{"formula": "ruthenium iron sulfide (RuFeS4)", "sg": "P2/m", "xc": "PBE", "hole mass (harmonic mean over directions) [m_e]": 0.839}
{"formula": "HfGeSi", "sg": "Fdd2", "xc": "PET-MAD-S 1.6 (machine-learned potential)", "volume [Å³ per atom]": 17}
{"formula": "Ru7Ni3 intermetallic", "sg": "Amm2", "case": "biaxial ε∥ = +1.6%, (100) plane", "xc": "PET-OMat-S (machine-learned potential)", "volume [Å³ per atom]": 13}
{"formula": "Ag3Al5 intermetallic", "sg": "P4/mmm", "case": "biaxial ε∥ = +3%, (001) plane", "xc": "PET-OMAD-S (machine-learned potential)", "energy relative to the unstrained cell [meV/atom]": 13.73, "mean in-plane stress, positive in tension [GPa]": 4.091}
{"formula": "Al3PAs2", "sg": "I-4m2", "case": "under uniaxial strain of +0.75% in the [100] direction", "xc": "GFN1-xTB (tight binding)", "volume [Å³ per atom]": 22}
{"formula": "Cu2CdSnTe4", "sg": "I-42m", "xc": "PBEsol", "calculated band gap [eV]": 0.0}
{"formula": "half-Heusler MgAuSn", "xc": "SCAN", "volume [Å³ per atom]": 22, "experiment": "volume 21.95 Å³/atom (diffraction)"}
{"formula": "GeMnO3", "sg": "R-3", "xc": "rev-vdW-DF2", "net magnetic moment [μB per atom]": 0.6}
{"formula": "tantalum tungsten carbide (TaWC2)", "sg": "Pmm2", "xc": "LAK", "volume [Å³ per atom]": 11}
{"formula": "copper germanium telluride", "sg": "Imm2", "case": "biaxial ε∥ = -2%, (100) plane", "xc": "PBEsol", "density of states within about 0.2 eV of the Fermi level [states/eV per atom]": 0.203, "energy relative to the unstrained cell [meV/atom]": 5.852, "mean in-plane stress, positive in tension [GPa]": -1.705}
{"formula": "3R-calcium disilicide", "sg": "R-3m", "case": "biaxial ε∥ = -1.2%, (0001) plane", "xc": "PBEsol", "lattice constant a [Å]": 3.764, "lattice constant c [Å]": 15.74, "density [g/cm³]": 2.483, "mean distance to the nearest neighbour [Å]": 2.604, "shortest distance from Si to its first shell of neighbours [Å]": 2.384, "longest distance from Si to its first shell of neighbours [Å]": 2.384, "experiment": "unstrained CaSi2 (3-layer polytype, R-3m): a = 3.825, c = 15.882 Å (powder X-ray diffraction); unstrained CaSi2 (C12, R-3m): density 2.5 g/cm³"}
{"formula": "antifluorite Mg2Ge", "sg": "Fm-3m", "xc": "PBEsol", "melting point [K]": 1103, "experiment": "melting point 1115 °C, or 1388 K (CaF2 type, congruent, thermal analysis)"}
{"formula": "CdPTe3", "sg": "C2/m", "case": "biaxial ε∥ = -3%, (001) plane", "xc": "PBE+D3(BJ)", "lattice constant a [Å]": 6.773, "lattice constant b [Å]": 11.74, "lattice constant c [Å]": 7.517, "density [g/cm³]": 6.106, "mean distance to the nearest neighbour [Å]": 2.519, "shortest distance from Cd to its first shell of neighbours [Å]": 2.969}
{"formula": "cesium rubidium manganese fluoride (CsRb2MnF7)", "sg": "P4/mbm", "xc": "PBE+U", "net magnetic moment [μB per atom]": 0.3}
{"formula": "InGaNSb", "sg": "Pmc21", "case": "under uniaxial strain of +2% in the [001] direction", "xc": "MS2", "density of states within about 0.2 eV of the Fermi level [states/eV per atom]": 0.117}
{"formula": "YSc2GaN4", "sg": "C2/m", "case": "-1.2% uniaxial strain along [001]", "xc": "MACE-MPA-0 (machine-learned potential)", "energy relative to the unstrained cell [meV/atom]": 1.480, "uniaxial stress, positive in tension [GPa]": -3.307}